Computed values

Calculations on an indium-for-platinum substitution (InPt) in PtSSe (#164) (1 in 8) with rev-vdW-DF2 yield a density of states within about 0.4 eV of the Fermi energy of 0.233 states/eV per atom.

With HSE06, we obtain for a cesium-for-potassium substitution (CsK) in K₂SiP₂ (#72) (1 in 12) a lattice parameter a of 6.969 Å, a cell parameter along the b axis of 13.07 Å, a unit-cell parameter c of 6.121 Å, a ⟨dNN⟩ (dopant site, 10-fold coordination) of 3.588 Å and a volume change per atom of 2.066 %.

Calculations on Ag substituting for Cu in LaYPdCu (F-43m) (1 in 8) with optPBE-vdW yield a density of states within about 0.4 eV of the Fermi energy of 0.807 states/eV per atom.

Calculations on Ta₂Co₃Ni₃Al₄ (#139) with PBEsol yield a speed of sound (longitudinal, polycrystalline) of 5.776 km s⁻¹, a shear sound speed (polycrystalline) of 3.003 km s⁻¹ and a ΘD (elastic) of 434.4 K.

Calculations on the (101) surface of InGaTe2 (I4/mcm) (10.4 Å film) with HSE06 (remark: doubtful: it includes the strain energy of another functional's geometry) yield a surface formation energy of 0.32 J/m^2.

Calculations on a sheet of RhTeBr (P3m1) (2 layers) with r²SCAN yield a theoretical band gap of 0.76 eV.

With r2SCAN+SOC, we obtain for a neutral gold-on-silver antisite (AuAg) in PtAu₄Ag (#65) (36-atom cell, from the pure elements) (remark: doubtful: it includes the strain energy of another functional's geometry) a formation enthalpy of 0.18 eV.

Calculations on a neutral lithium interstitial (Liᵢ) in CsRbTeF₆ (#143) (27-atom cell) with r2SCAN+D4 yield a total spin moment per cell of 1 μB and a largest single-site spin moment (m_max) of 0.225 μB.

Calculations on a neutral tin vacancy (VSn) in Ag₂SnSiTe₄ (#42) (32-atom cell, from the pure elements) with PBEsol+D3 (remark: doubtful: it includes the strain energy of another functional's geometry) yield a formation enthalpy of 1.31 eV.

Calculations on Ba₃NiGe₂O₈ (#164) with r2SCAN+rVV10 yield a largest single-site spin moment (m_max) of 1.722 μB.

Calculations on a chlorine-for-tellurium substitution (ClTe) (site 2 of 7) in W₄STe₇ (#8) (1 in 14) with HSE06 yield a theoretical largest spacing between adjacent energy levels near the Fermi level of 0.304 eV and a theoretical ε(lowest unoccupied) − ε(highest occupied) of 0.000 eV.

Calculations on Y₂Rh₃Si (#194) with r2SCAN+SOC yield a density of states within about 0.4 eV of the Fermi energy of 0.496 states/eV per atom.

With PBEsol, we obtain for a neutral scandium-on-gallium antisite (ScGa) in ScPdGa (#187) (36-atom cell) a density of states within about 0.4 eV of the Fermi energy of 0.661 states/eV per atom.

Calculations on La2MnNiO6 (P21/c) with PBEsol+U yield a net magnetic moment μ of 0.50 μ_B/atom. Measurements on it find a saturation moment per atom of 0.45 μB (cation-ordered double perovskite, powder, 5 K, magnetometry).

Calculations on a neutral oxygen vacancy (VO) (next to 1 Al and 3 Ga) in CuGa₄AlO₈ (#216) (28-atom cell, from the pure elements) with r2SCAN+D4 yield a formation enthalpy of 6.26 eV.

Calculations on Bi substituting for Mn in B2 MnPd (Pm-3m) (1 in 16) with r²SCAN yield a substitutional energy of 1.03 eV.